DFT results

CuLaBaSe<sub>4</sub> in No. 107
functional: MS1
atomic volume: 25.4 A^3/atom

Ti2NbC2Si in P63mc
functional: r2SCAN
atomic volume: 12.3 A^3/atom

SiBiSe<sub>3</sub> in No. 162
functional: optB88-vdW
atomic volume: 28.6 A^3/atom

ZrInNaF<sub>6</sub> in No. 149
functional: r2SCAN
atomic volume: 18.4 A^3/atom

NbCaBa<sub>2</sub>O<sub>6</sub> in No. 12, uniaxially strained by -1.5% along [100]
functional: PET-MAD-S 1.6 (machine-learned potential)
atomic volume: 15.3 A^3/atom

Ni<sub>3</sub>CoCr in No. 8
functional: PBEsol
atomic volume: 10.4 A^3/atom

ordered Ga<sub>0.2</sub>Al<sub>0.8</sub>As in No. 119
functional: r2SCAN
atomic volume: 22.8 A^3/atom

ZrPd2Sn in P63/mmc
functional: r2SCAN+rVV10
atomic volume: 18.4 A^3/atom

Ag<sub>2</sub>BaSiSe<sub>4</sub> in No. 23
functional: PBEsol
atomic volume: 25.3 A^3/atom

BaIn2O4 in I41/amd
functional: r2SCAN
atomic volume: 16.1 A^3/atom
observed: BaIn2O4 (P21/c): volume = 14.68 Å³/atom (diffraction)

Ti<sub>2</sub>BiLiO<sub>6</sub> in No. 99
functional: r2SCAN+D3(BJ)-ATM
atomic volume: 12.5 A^3/atom

Sn<sub>2</sub>Ru<sub>2</sub>LaY in No. 99
functional: r2SCAN
atomic volume: 24.1 A^3/atom

ThTeF<sub>2</sub> in No. 59, uniaxially strained by -2.4% along [001]
functional: PET-OMat-S (machine-learned potential)
atomic volume: 19.6 A^3/atom

YCa<sub>2</sub>Ba in No. 123
functional: r2SCAN
atomic volume: 44.2 A^3/atom

SnCu<sub>3</sub> in No. 194
functional: LDA
atomic volume: 13.6 A^3/atom
observed: SnCu3 (Cmcm): volume = 14.29 Å³/atom (293 K, diffraction)

wurtzite MgSe in No. 186, (10-10) plane strained biaxially by -2.4%
functional: LDA
atomic volume: 25.3 A^3/atom